Ti2GaGe (P63/mmc) by LDA (remark: doubtful: it includes the strain energy of another functional's geometry) => formation energy -0.33 eV/atom
NbIrNi4 (F-43m) by MS-B86bl (remark: doubtful: it includes the strain energy of another functional's geometry) => formation energy -0.28 eV/atom
Mg3ZnSe4 (P-43m) by PBEsol => electron effective mass 0.16 m_e
Ba2CPNIBr (Cm), 1 + 1 superlattice by TASK => strong-absorption edge at α = 10 × 10⁴ cm⁻¹ 4.003 eV, reflectance at 589 nm 9.738 %, refractive index n (λ = 589 nm) 1.907, extinction coefficient k at 589 nm 0.000, refractive index n (λ = 193 nm) 1.804, extinction coefficient k at 193 nm 0.644
Hf2Zr2C3S (Cmm2), m/n superlattice, m = 2, n = 2 by SevenNet-0 (machine-learned potential) => bulk modulus K 226 GPa
NbVReMoB4 (Amm2), m/n superlattice, m = 2, n = 2 by r²SCAN => volume per atom 10.1 Å^3/atom
Bi4Se2S (R-3m) by HISS+SOC => computed band gap 0.00 eV
CsAg2IBrCl (Pmmn), m/n superlattice, m = 2, n = 2 by SevenNet-l3i5 (machine-learned potential) => Voigt–Reuss–Hill shear modulus 3.36 GPa, VRH-averaged elastic modulus E 8.73 GPa, polycrystalline Poisson's ratio ν (Hill average) 0.301, vL (polycrystal) 1.673 km/s, transverse wave speed cT in a polycrystalline solid 0.892 km/s, θD^el 87.65 K
CrB-type VB (Cmcm) by r²SCAN => volumetric mass density 5.703 g/cm³, mean nearest-neighbour (NN) spacing 2.007 Å, lattice constant a 3.033 Å, b-axis length 8.011 Å, lattice parameter c 2.959 Å, avg. distance from V to its 7 NNs 2.251 Å [measured: density 5.6 g/cm³, a = 3.06, b = 8.048, c = 2.972 Å (on the paper's own axes)]
NbWFe2Co8 (P-4m2), m/n superlattice, m = 1, n = 1 by LDA (VWN) => net magnetization 0.89 μB per atom
Ti2TaMoGeSi (Pm), m/n superlattice, m = 2, n = 2 by r²SCAN => volume per atom 15.5 Å^3/atom
Y2CuAgO4 (P-3m1), m/n superlattice, m = 2, n = 2 by DD-r²SCANH => computed band gap 3.84 eV
Zr3Ta3AlIr (R32), m/n superlattice, m = 2, n = 2 by PBEsol => formation energy -0.29 eV/atom
SmCoGe (P4/nmm) by PBEsol+SOC => computed band gap 0.00 eV
Ti2Si (P4/nmm) by PBEsol => computed band gap 0.00 eV
ordered MgSi0.5Ge0.5O3 (Amm2), m/n superlattice, m = 2, n = 2 by r²SCAN => formation energy -2.56 eV/atom